Simulation summary

1. ordered Hf₀.₂₅Ti₀.₇₅O₂ (space group P2/m, #10): SevenNet-0+D3(BJ) (machine-learned potential) mean atomic volume 11.0 Å3/atom
2. Sn3Ge3Si2 (space group P3m1): PBE (remark: doubtful) elastic stiffness constant C44 19.60 GPa, Poisson's ratio from the Hill-averaged bulk and shear moduli 0.270, theoretical Vickers hardness (Hv, empirical model) 4.140 GPa, longitudinal acoustic velocity (polycrystalline average) 4.260 km/s, speed of sound (shear waves, polycrystal) 2.392 km/s, Debye temperature from elastic constants 263.2 K
3. DyHf₂Zr (space group Pmm2, #25): PET-OMat-S (machine-learned potential) formation energy from the elements 0.08 eV atom⁻¹
4. ordered AlTa₀.₅Nb₀.₅S₄ (space group C2, #5), +3% biaxial strain in the (001) plane: PBEsol electron band mass 0.69 m₀
5. ordered SnS₀.₇₅Se₀.₂₅ (space group Cmmm, #65), +1.5% biaxial strain in the (001) plane: PBEsol mean atomic volume 24.8 Å3/atom
6. Zr2HfSnTe8, sheet, -0.8% biaxial strain in its plane: PBE (remark: doubtful) electronic density of states near the Fermi level (within about 0.2 eV) 0.307 states/eV per atom
7. Ta₂Se₅ (space group Cmmm, #65): r2SCAN formation energy from the elements -0.48 eV atom⁻¹
8. MoReS2Se2 (space group P-6m2): rSCAN electronic density of states near the Fermi level (within about 0.2 eV) 0.387 states/eV per atom
9. Pd₂Ni₃ (space group C2/m, #12), no spin: r2SCAN mean atomic volume 12.3 Å3/atom
10. calcium metatantalate (space group P4₂/mnm, #136): PBEsol (remark: doubtful) electron band mass 2.41 m₀
11. Sb₂PI (space group P3m1, #156), at 4.5 GPa: PBE+D3(BJ) mean atomic volume 25.2 Å3/atom
12. ScFe₆Sn₆ (space group P6/mmm, #191): PBE magnetic moment 0.00 Bohr magnetons per atom
13. Sr2ZrTiO6 (space group P4mm): MACE-MPA-0 (machine-learned potential) mean atomic volume 13.7 Å3/atom
14. SrAl₂Ga₂ (space group P3̄m1, #164): PW91 electronic density of states near the Fermi level (within about 0.2 eV) 0.445 states/eV per atom
15. ordered K₀.₅Rb₀.₅Fe₂As₂ (space group Cmmm, #65): SevenNet-l3i5 (machine-learned potential) compression modulus 48 GPa
16. lead iron tantalate (space group P4/mmm, #123), +1% biaxial strain in the (100) plane: MACE-MPA-0 (machine-learned potential) energy relative to the unstrained structure 2.414 meV/atom, mean in-plane stress σ∥ (positive = tensile) 2.869 GPa
17. ordered CsZnCl₁.₅Br₁.₅ (space group P6̄m2, #187): PBE lattice constant a 7.626 Å, c lattice constant 6.346 Å, crystal density 3.858 g cm⁻³, nearest-neighbor distance averaged over all atoms 2.807 Å, shortest Zn–neighbor distance in the first coordination shell 2.498 Å, distance from Zn to its farthest first-shell neighbor 2.650 Å
18. SrPtZn (space group Ima2), -0.8% biaxial strain in the (001) plane: SevenNet-l3i5 (machine-learned potential) energy relative to the unstrained structure 0.814 meV/atom, mean in-plane stress σ∥ (positive = tensile) -0.705 GPa
19. tetragonal sodium niobium oxide (space group P4/mbm, #127), -0.5% biaxial strain in the (100) plane: PBEsol theoretical minimum direct band gap 1.996 eV [experiment: unstrained NaNbO3 (Pbcm): smallest direct gap = 4.45 eV (295 K, spectroscopic ellipsometry)]
20. Ti₃Al₅ (space group Pmmm, #47), +3% biaxial strain in the (010) plane: PET-MAD-S 1.6 (machine-learned potential) mean atomic volume 16.5 Å3/atom
21. CoNi3O4 (space group P2/m), +0.75% uniaxial strain along [100]: PBEsol mean atomic volume 8.8 Å3/atom
22. ordered ReSe₁.₅Te₀.₅, free-standing 2D crystal: PBEsol N(EF) 0.275 states/eV per atom
23. Ba₂CoVO₆ (space group Pmm2, #25): PBE magnetic moment 0.30 Bohr magnetons per atom
24. LiCuCl₂ (space group R3̄m, #166): r2SCAN hole effective mass mh* harmonically averaged over directions 2.037 m₀